Simulation summary

With LDA, we obtain for NaTiSSe (space group Pmm2) (+3% biaxial strain in the (001) plane, other dimensions held) a density of states within about 0.2 eV of the Fermi level of 0.753 states/eV per atom, a spin polarisation near the Fermi level of 66.35 %, a largest spin moment on one atom of 0.782 μB, an energy relative to the unstrained cell of 8.610 meV/atom and a mean in-plane stress, positive in tension of 2.094 GPa.
Calculations on orthorhombic NbZr3Si4 (space group No. 47) with GGA-PBEsol yield a density of states within about 0.2 eV of the Fermi level of 0.518 states/eV per atom.
With WC, we obtain for B2 lead monotelluride a density of states within about 0.2 eV of the Fermi level of 0.605 states/eV per atom and a mean Fermi velocity of 6.021 10⁵ m/s.
Calculations on rhombohedral CoPd (space group No. 166) with RPBE yield a density of states within about 0.2 eV of the Fermi level of 1.155 states/eV per atom, a mean Fermi velocity of 3.413 10⁵ m/s, a spin polarisation near the Fermi level of -75.70 % and a largest spin moment on one atom of 1.938 μB. In experiments on Co0.5Pd0.5 (alloy, Fm-3m), the ordered moment is 1.97 μB (for Co, magnetic diffuse neutron scattering).
Calculations on MoMn5Ir2 (space group Amm2) (-1.6% biaxial strain in the (010) plane) with GGA-PBE yield a density of states within about 0.2 eV of the Fermi level of 1.151 states/eV per atom.
With GGA-PBE, we obtain for tetragonal FeCoMnNi (space group No. 99) a density of states within about 0.2 eV of the Fermi level of 0.864 states/eV per atom, a spin polarisation near the Fermi level of -65.02 % and a largest spin moment on one atom of 3.254 μB.
Calculations on WCrSb2 (space group P-6m2) (on the lattice of WMoSb2) with rSCAN yield a density of states within about 0.2 eV of the Fermi level of 0.390 states/eV per atom, a mean Fermi velocity of 3.408 10⁵ m/s, a spin polarisation near the Fermi level of -10.78 % and a largest spin moment on one atom of 3.606 μB.
Calculations on Ge2Al2S5 (space group P-3m1) with rev-vdW-DF2 (remark: doubtful) yield a density of states within about 0.2 eV of the Fermi level of 0.032 states/eV per atom.
With LDA, we obtain for rhombohedral Li2IrOsO6 (space group No. 146) a density of states within about 0.2 eV of the Fermi level of 0.429 states/eV per atom.
With GGA-PBEsol, we obtain for orthorhombic CoAuRuAl (space group No. 47) (at 9 GPa) a density of states within about 0.2 eV of the Fermi level of 1.090 states/eV per atom, a mean Fermi velocity of 2.303 10⁵ m/s, a spin polarisation near the Fermi level of -49.55 % and a largest spin moment on one atom of 1.497 μB.
Calculations on PbHfH6 (space group R-3m) (on the lattice of BaHfH6) with PW91 yield a density of states within about 0.2 eV of the Fermi level of 0.265 states/eV per atom.
With TPSS, we obtain for Zr2Ge2TeO (space group P4mm) (at 5 GPa) (remark: doubtful: the average over energy may be far from the value at the Fermi level itself, and can even change the other way) a density of states within about 0.2 eV of the Fermi level of 0.163 states/eV per atom.
Calculations on a sheet of Sn2S3Te (on the lattice of W2S3Te) with r²SCAN (remark: doubtful: the cells may differ in a second way, such as a distortion that only some of them made, so their differences needn't come from the stated change) yield a density of states within about 0.2 eV of the Fermi level of 0.308 states/eV per atom.
Calculations on L12 Fe3Pt with LAK yield a density of states within about 0.2 eV of the Fermi level of 0.912 states/eV per atom, a mean Fermi velocity of 3.028 10⁵ m/s, a spin polarisation near the Fermi level of -80.12 % and a largest spin moment on one atom of 3.209 μB. As measured, it has an ordered moment of 2.7 μB (for Fe).
With LAK, we obtain for hexagonal Sr2Ag2CTe (space group No. 187) (remark: doubtful) a density of states within about 0.2 eV of the Fermi level of 0.030 states/eV per atom.
Calculations on rhombohedral CuCrAsI (space group No. 160) (+3% biaxial strain in the (0001) plane) with GGA-PBE yield a density of states within about 0.2 eV of the Fermi level of 0.302 states/eV per atom, a mean Fermi velocity of 2.226 10⁵ m/s, a spin polarisation near the Fermi level of 98.83 %, a largest spin moment on one atom of 3.193 μB, an energy relative to the unstrained cell of 7.136 meV/atom and a mean in-plane stress, positive in tension of 1.625 GPa.